Calculations on monoclinic VTaO5 (C2/m) with DFT-PBEsol yield a formation energy of -2.42 eV/atom.

Calculations on tetragonal ordered KCl0.5Br0.5 (P4/mmm) (pressurized to 3 GPa) with RPBE yield a computed band gap of 5.31 eV.

Calculations on monoclinic TiZr3Hf2N6 (Cm) ((001) biaxial strain, ε = +0.5%) with PET-MAD-S 1.6 (machine-learned potential) yield an energy relative to the unstrained cell of 0.784 meV/atom and a mean in-plane stress, positive in tension of 2.166 GPa.

Calculations on trigonal MgGe2ZrO5 (P3m1) (ε_biax = +1.5% in the (0001) plane, all other strains zero) with DFT (LDA) (remark: doubtful) yield an electron effective mass of 0.85 m_e.

With PET-MAD-S 1.6 (machine-learned potential), we obtain for TiSi (Cmmm) (-2.4% uniaxial strain along [001]) an energy relative to the unstrained cell of 5.461 meV/atom and a uniaxial stress, positive in tension of -5.078 GPa.

Calculations on hexagonal Ni5Ca (P6/mmm) with DFT-PBE yield a magnetic moment of 0.37 μB/atom.

Calculations on rhombohedral In2Ag (R3m) (-1.5% [11-20] uniaxial strain) with DFT-PBE yield a density of states within about 0.2 eV of the Fermi level of 0.426 states/eV per atom and a uniaxial stress, positive in tension of -0.073 GPa.

Calculations on D03 GaFe3 (Fm-3m) (treated as non-magnetic) with TPSS (remark: doubtful: it includes the strain energy of another functional's geometry) yield an energy relative to the ferromagnetic start of 382.7 meV per Fe atom.

Calculations on trigonal Cr2Si (P-3m1) with DFT-PBE (remark: doubtful) yield a density of states within about 0.2 eV of the Fermi level of 0.745 states/eV per atom, a spin polarisation near the Fermi level of -36.80 % and a largest spin moment on one atom of 1.568 μB.

With PBEsol+U, we obtain for rhombohedral FeBi2ScO6 (R3) ((0001) biaxial strain, ε = -1%) (remark: doubtful) an electron effective mass of 2.39 m_e.

Calculations on monoclinic aluminium trichloride (AlCl3) (C2/m) with PBE+D3 yield a hole mass (harmonic mean over directions) of 1.589 m_e.

Calculations on cubic ruthenium mononitride (RuN) (F-43m) with DFT-PBEsol yield a computed band gap of 0.00 eV.

Calculations on hexagonal NbPF (P-6m2) with optB88-vdW yield a density of states within about 0.2 eV of the Fermi level of 0.425 states/eV per atom.

Calculations on rhombohedral ZnGePAs (R3m) (ε_biax = +2% in the (0001) plane, all other strains zero) with DFT-PBE yield a density of states within about 0.2 eV of the Fermi level of 0.233 states/eV per atom, a mean Fermi velocity of 4.129 10⁵ m/s, an energy relative to the unstrained cell of 8.035 meV/atom and a mean in-plane stress, positive in tension of 2.885 GPa.

Calculations on monoclinic AlInO3 (Cm) with MACE-MPA-0+D3(BJ) (machine-learned potential) yield a volume of 11.2 Å³/atom.

Calculations on YIn4N5 (I4/m) with DFT-PBEsol (remark: doubtful) yield a mean electronic relative permittivity of 10.02 and a long-wavelength refractive index (mean over directions) of 3.165.

With DFT-PBEsol, we obtain for In2Al2PSb3 (P3m1) a volume of 29.5 Å³/atom.

With DFT-r2SCAN, we obtain for orthorhombic lanthanum aluminium oxide (LaAlO3) (Imma) ((001) biaxial strain, ε = +1.2%) an electron effective mass of 0.63 m_e.

With DFT-PBE, we obtain for RbSnBr3 (Pm-3m) (+0.5% biaxial strain in the (111) plane) a lowest optical phonon at the zone centre (negative if imaginary) of -30.35 cm⁻¹.

Calculations on trigonal Ge2Au2Te5 (P3m1) (P3m1 atomic arrangement with 14% mixed pairs) with DFT-r2SCAN yield a density of states within about 0.4 eV of the Fermi level of 0.387 states/eV per atom.

With Stillinger-Weber (force field), we obtain for trigonal Hg2Cd2S3Se (P3m1) (ε_biax = +2% in the (10-10) plane, all other strains zero) an energy relative to the unstrained cell of 9.035 meV/atom and a mean in-plane stress, positive in tension of 2.717 GPa.

Calculations on Ta3NbN4O4 (Cm) (-2% biaxial strain in the (100) plane) with HSE06@PBE yield a computed band gap of 3.50 eV.

Experiment gives unstrained Cu2O (Pn-3m) a volume of 12.97 Å³/atom (diffraction). With PBE+D3(BJ), we obtain for cuprite red copper oxide (-0.75% [001] uniaxial strain) a volume of 12.9 Å³/atom.

Calculations on hexagonal Co2FeMoP2 (P-62m) (+2% [0001] uniaxial strain) with DFT-PBE yield a density of states within about 0.4 eV of the Fermi level of 0.750 states/eV per atom, a spin polarisation near the Fermi level of -17.54 %, a largest spin moment on one atom of 1.835 μB, an energy relative to the unstrained cell of 3.795 meV/atom and a uniaxial stress, positive in tension of 5.161 GPa.

Calculations on monoclinic Al3YO6 (C2/m) (ε_biax = -3.6% in the (001) plane, all other strains zero) with PET-OMAD-S (machine-learned potential) yield an energy relative to the unstrained cell of 39.80 meV/atom and a mean in-plane stress, positive in tension of -16.79 GPa.

With PET-OMat-S (machine-learned potential), we obtain for monoclinic Sn2NiPd (P2_1/m) a formation energy of -0.35 eV/atom.

With DFT-PBEsol, we obtain for orthorhombic ordered Ga0.6Al0.4Sb (Imm2) a lattice constant a of 4.354 Å, a lattice constant b of 21.69 Å, a lattice constant c of 6.116 Å, a density of 5.013 g/cm³ and a mean distance to the nearest neighbour of 2.652 Å.

Calculations on trigonal Mg3H4O5 (P-3m1) (-2% [1-100] uniaxial strain) with SevenNet-l3i5+D3(BJ) (machine-learned potential) yield an energy relative to the unstrained cell of 1.624 meV/atom and a uniaxial stress, positive in tension of -3.130 GPa.

Calculations on rhombohedral ordered Mg0.8Zn0.2O (R-3m) (ε_biax = +3% in the (10-10) plane, all other strains zero) with DFT-PBE yield an electron effective mass of 0.32 m_e.

Calculations on GaSiTaO6 (P42nm) (at 7.5 GPa) with DFT-PBE yield a lattice constant a of 4.495 Å, a lattice constant c of 8.722 Å, a density of 7.062 g/cm³, a mean distance to the nearest neighbour of 1.829 Å and a mean distance from the Si site to its 6 nearest neighbours of 1.794 Å.

Calculations on TiHfSi4 (F222) with DFT-r2SCAN yield a density of states within about 0.2 eV of the Fermi level of 0.322 states/eV per atom.

Calculations on CsKO (F-43m) (+1.6% biaxial strain in the (111) plane, other dimensions held) with PBE+D3(BJ) yield an energy relative to the unstrained cell of 2.055 meV/atom and a mean in-plane stress, positive in tension of 0.782 GPa.